Calculated properties

Sc3VN4 (space group Cmmm, orthorhombic); r2SCAN meta-GGA; highest magnetic moment on any atom: 1.26 μ_B; μ_0M: 0.00 T; absolute value of the spin polarization at E_F: 0.00 %; E(lowest non-FM order) − E(FM): -55 meV per magnetic atom
Mn2As3O6Cl (space group P2/c, monoclinic); r2SCAN+U+rVV10; highest magnetic moment on any atom: 4.16 μ_B; μ_0M: 0.00 T; E(lowest non-FM order) − E(FM): -15 meV per magnetic atom
La5Si3 (space group C2/m, monoclinic); r2SCAN meta-GGA (remark: the magnetic order is undecided); highest magnetic moment on any atom: 0.07 μ_B; μ_0M: 0.03 T; absolute value of the spin polarization at E_F: 22 %; E(lowest non-FM order) − E(FM): 1 meV per magnetic atom
Tm3RhGe2 (space group Pnma, orthorhombic); r2SCAN meta-GGA (remark: 4f moments left out; the magnetic order is undecided); highest magnetic moment on any atom: 0.04 μ_B; μ_0M: 0.03 T; absolute value of the spin polarization at E_F: 41 %
MnB2O4 (space group Pbcn, orthorhombic); r2SCAN+U; highest magnetic moment on any atom: 4.19 μ_B; μ_0M: 0.00 T; E(lowest non-FM order) − E(FM): -1 meV per magnetic atom
Na12Co4(CO3)4(PO4)3(SeO4) (space group P1, triclinic); r2SCAN+U (remark: the magnetic order is undecided); highest magnetic moment on any atom: 2.61 μ_B; μ_0M: 0.10 T; E(lowest non-FM order) − E(FM): -10 meV per magnetic atom
ScCo47Ga16 (space group Fmm2); r2SCAN meta-GGA; highest magnetic moment on any atom: 2.18 μ_B; μ_0M: 1.21 T; absolute value of the spin polarization at E_F: 47 %; E(lowest non-FM order) − E(FM): 19 meV per magnetic atom
Ni5Cu3 (space group R-3m); r2SCAN meta-GGA; highest magnetic moment on any atom: 0.63 μ_B; μ_0M: 0.37 T; absolute value of the spin polarization at E_F: 62 %; E(lowest non-FM order) − E(FM): 19 meV per magnetic atom
Sr6Cd2O (space group P2_1/c, monoclinic); r2SCAN+rVV10 (remark: the magnetic order is undecided); highest magnetic moment on any atom: 0.07 μ_B; μ_0M: 0.00 T; absolute value of the spin polarization at E_F: 1 %
Sr4Mg4HgCo3(PO4)8 (space group P1, triclinic); r2SCANh (remark: the magnetic order is undecided); highest magnetic moment on any atom: 2.61 μ_B; μ_0M: 0.06 T; E(lowest non-FM order) − E(FM): -1 meV per magnetic atom
Ni23B6 (space group Fm-3m); r2SCAN meta-GGA; highest magnetic moment on any atom: 1.03 μ_B; μ_0M: 0.00 T; absolute value of the spin polarization at E_F: 0.00 %; E(lowest non-FM order) − E(FM): -18 meV per magnetic atom
TiIrSn (space group F-43m, cubic); r2SCAN+rVV10; highest magnetic moment on any atom: 0.59 μ_B; μ_0M: 0.19 T; absolute value of the spin polarization at E_F: 68 %; E(lowest non-FM order) − E(FM): 28 meV per magnetic atom
hübnerite (manganese tungstate); HSE06 hybrid DFT; highest magnetic moment on any atom: 4.20 μ_B; μ_0M: 0.00 T; E(lowest non-FM order) − E(FM): -9 meV per magnetic atom; vs measured: ordered moment = 4.6 μB (for Mn, at a low temperature, by neutron powder diffraction, on a polycrystal)
Ca2Co3O8 (space group R-3m, rhombohedral); r2SCAN meta-GGA (remark: the magnetic order is undecided); highest magnetic moment on any atom: 0.79 μ_B; μ_0M: 0.24 T; E(lowest non-FM order) − E(FM): 0.0 meV per magnetic atom
In36RuTe17Se18 (space group Cm, monoclinic); r2SCAN+rVV10; highest magnetic moment on any atom: 1.55 μ_B; μ_0M: 0.00 T; E(lowest non-FM order) − E(FM): -1 meV per magnetic atom
PuIn4 (space group Imma, orthorhombic); r2SCAN meta-GGA; highest magnetic moment on any atom: 5.34 μ_B; μ_0M: 0.00 T; absolute value of the spin polarization at E_F: 0.00 %; E(lowest non-FM order) − E(FM): -51 meV per magnetic atom
NpGa3 (space group Pm-3m, cubic); r2SCAN meta-GGA; highest magnetic moment on any atom: 3.49 μ_B; μ_0M: 0.00 T; absolute value of the spin polarization at E_F: 0.00 %; E(lowest non-FM order) − E(FM): -41 meV per magnetic atom; vs measured: ordered moment = 1.56 μB (polycrystal, for Np, 237Np Mössbauer hyperfine field)
Ta44MnB90 (space group C2/m, monoclinic); r2SCAN meta-GGA (remark: the magnetic order is undecided); highest magnetic moment on any atom: 3.56 μ_B; μ_0M: 0.04 T; absolute value of the spin polarization at E_F: 0.00 %
CuNiO2 (space group C2/m, monoclinic); r2SCAN+U; highest magnetic moment on any atom: 1.64 μ_B; μ_0M: 0.00 T; E(lowest non-FM order) − E(FM): -110 meV per magnetic atom
Ag7V18O48 (space group P1, triclinic); r2SCAN+U (remark: the magnetic order is undecided); highest magnetic moment on any atom: 0.55 μ_B; μ_0M: 0.01 T; E(lowest non-FM order) − E(FM): 0.0 meV per magnetic atom
Mn3(PO4)2 (space group P21/c); r2SCAN+rVV10; highest magnetic moment on any atom: 4.24 μ_B; μ_0M: 0.00 T; E(lowest non-FM order) − E(FM): -29 meV per magnetic atom
Ru3Pd (space group Fm-3m, cubic); r2SCAN meta-GGA; highest magnetic moment on any atom: 1.25 μ_B; μ_0M: 0.51 T; absolute value of the spin polarization at E_F: 2 %; E(lowest non-FM order) − E(FM): 33 meV per magnetic atom
Gd3Ni2Ga9 (space group Immm, orthorhombic); r2SCAN meta-GGA (remark: the magnetic order is undecided); highest magnetic moment on any atom: 7.16 μ_B; μ_0M: 0.00 T; absolute value of the spin polarization at E_F: 0.00 %; E(lowest non-FM order) − E(FM): -2 meV per magnetic atom
Al7HfTa16O48 (space group Fmmm, orthorhombic); r2SCANh; highest magnetic moment on any atom: 0.24 μ_B; μ_0M: 0.01 T